When tetragonal tungstia (P4/nmm, tetragonal) is calculated with PET-OMAD-S (machine-learned potential), the volume is 13.9 Å³ per atom. As measured, WO3 (P4/nmm) has a volume of 13.83 Å³/atom (diffraction).
We ran PBE+rVV10L on rock salt lead monoselenide (Fm-3m, cubic) and found that its volume is 29.4 Å³ per atom. Measurements on it find a volume of 28.45 Å³/atom (120 K, diffraction).
We ran rev-vdW-DF2 on GeSc4Te7 (P-3m1, trigonal) and found that its volume is 29.2 Å³ per atom.
When Hf2N5W3 (R-3m, rhombohedral) is calculated with PBEsol, the volume is 10.6 Å³ per atom.
When MgS2Zn (R3m, rhombohedral) is calculated with PBEsol, the volume is 20.8 Å³ per atom.
When Co3Ga2Mn3 (P-4m2, tetragonal) is calculated with PBEsol, the volume is 11.6 Å³ per atom.
We ran r²SCAN on LiZn (Fd-3m, cubic) and found that its volume is 14.2 Å³ per atom. Experiment gives it a volume of 15.14 Å³/atom (diffraction).
When GeO8Si2Sn (Imm2, orthorhombic) (biaxial ε∥ = +1%, (001) plane) is calculated with SevenNet-l3i5 (machine-learned potential), the volume is 9.7 Å³ per atom.